formula & space group & case & experiment & functional & remark & result \\
\hline
rhombohedral B2Ga2Al3P7 & No. 160 & - & - & GFN1-xTB (tight binding) & - & lowest optical phonon at the zone centre (negative if imaginary) 46.96 cm⁻¹ \\
rhombohedral Ba2LaTaO6 & No. 148 & (10-10) plane strained biaxially by -1.2% & - & r2SCAN+SOC & - & calculated smallest direct gap 4.249 eV \\
orthorhombic SrHfO3 & No. 63 & (010) in-plane biaxial strain of +3%, no out-of-plane cell relaxation & unstrained SrHfO3 (orthorhombic perovskite, Pnma): static permittivity 26.2 (300 K, parallel-plate capacitance) & DFT-PBEsol & - & static dielectric constant 100.2 \\
orthorhombic BaHgSe2 & No. 38 & ε_[100] = -1%, uniaxial & unstrained BaHgSe2 (Pmc21): band gap 1.56 eV (optical diffuse reflectance spectroscopy) & hybrid DFT (HSE06) & - & calculated band gap 2.03 eV \\
tetragonal HfSc3In4 & No. 139 & - & - & optB88-vdW & - & calculated band gap 0.00 eV \\
Cd3PbSe4 & R3m & - & - & SevenNet-0 (machine-learned potential) & - & bulk modulus 38 GPa \\
trigonal Mn6N & No. 162 & (0001) in-plane biaxial strain of +1.6%, no out-of-plane cell relaxation & - & SevenNet-l3i5 (machine-learned potential) & - & energy relative to the unstrained cell 4.704 meV/atom; mean in-plane stress, positive in tension 5.287 GPa \\
MoBr6 & P-31m & at 4.5 GPa & - & rVV10 & without LO-TO splitting & highest zone-center phonon 238 cm-1 \\
KNaTl2O2 & Cm & - & - & DFT (r2SCAN) & - & static dielectric constant 9.6 \\
trigonal Sc2Au3Zn & No. 164 & - & - & DFT-PBEsol & without LO-TO splitting & highest zone-center phonon 236 cm-1 \\
orthorhombic AlNbO4 & No. 65 & - & - & MACE-MPA-0 (machine-learned potential) & - & shear modulus (Hill average) 99.06 GPa; Young's modulus (Hill average) 254.7 GPa; Poisson's ratio (Hill average) 0.285; longitudinal speed of sound in a polycrystal 8.326 km/s; transverse speed of sound in a polycrystal 4.563 km/s; elastic Debye temperature 687.4 K \\
CdInAlTe4 & I-4 & on the lattice of ZnInAlTe4 & - & hybrid DFT (HSE06) & - & lowest optical phonon at the zone centre (negative if imaginary) 50.90 cm⁻¹ \\
tetragonal ordered CoGa0.5Al0.5 & No. 123 & - & - & WC & - & density of states within about 0.2 eV of the Fermi level 0.587 states/eV per atom; mean Fermi velocity 2.471 10⁵ m/s \\
Zr3Pb & Cmcm & - & - & SevenNet-0 (machine-learned potential) & doubtful & shear modulus (Hill average) 20.35 GPa; Young's modulus (Hill average) 57.23 GPa; Poisson's ratio (Hill average) 0.406; longitudinal speed of sound in a polycrystal 3.861 km/s; transverse speed of sound in a polycrystal 1.536 km/s; elastic Debye temperature 181.8 K \\
triclinic GaS2 & No. 1 & - & - & hybrid DFT (HSE06) & doubtful & volume 23.9 Å³/atom \\
trigonal SnZrSSe3 & No. 156 & - & - & HSE06+D3(BJ) & - & calculated band gap 0.90 eV \\
trigonal ordered Ga0.5Al0.5As & No. 156 & (0001) plane strained biaxially by +1.5% & - & PBEsol+D3(BJ) & - & volume 22.9 Å³/atom \\
Ta2Nb7 & C2/m & - & - & DFT (r2SCAN) & - & lattice constant a 13.64 Å; lattice constant b 4.668 Å; lattice constant c 5.489 Å; density 10.35 g/cm³; mean distance to the nearest neighbour 2.838 Å; β of the conventional cell 111.8 ° \\
tetragonal ordered WGe0.5Si1.5 & No. 99 & - & - & DFT (r2SCAN) & - & resistivity at 300 K 13.0 μΩ cm \\
antiperovskite Sr3SnO & Pm-3m & - & - & DFT (LDA) & without LO-TO splitting & highest zone-center phonon 266 cm-1 \\
orthorhombic BaZn2AlGe & No. 44 & - & - & DFT-PBEsol & - & longitudinal speed of sound in a polycrystal 4.414 km/s; transverse speed of sound in a polycrystal 2.645 km/s; elastic Debye temperature 315.4 K \\
tetragonal MgCu2GeSe4 & No. 121 & - & - & revTPSS & doubtful: it includes the strain energy of another functional's geometry & formation energy -0.44 eV/atom \\
monoclinic Al3GaGeAs2Se & No. 8 & - & - & MACE-MPA-0+D3(BJ) (machine-learned potential) & - & transverse speed of sound in a polycrystal 2.713 km/s; elastic Debye temperature 317.8 K \\
monoclinic RbLiZnS2 & No. 15 & (100) in-plane biaxial strain of +4.5%, no out-of-plane cell relaxation & - & r2SCAN+D4 & - & calculated smallest direct gap 2.898 eV \\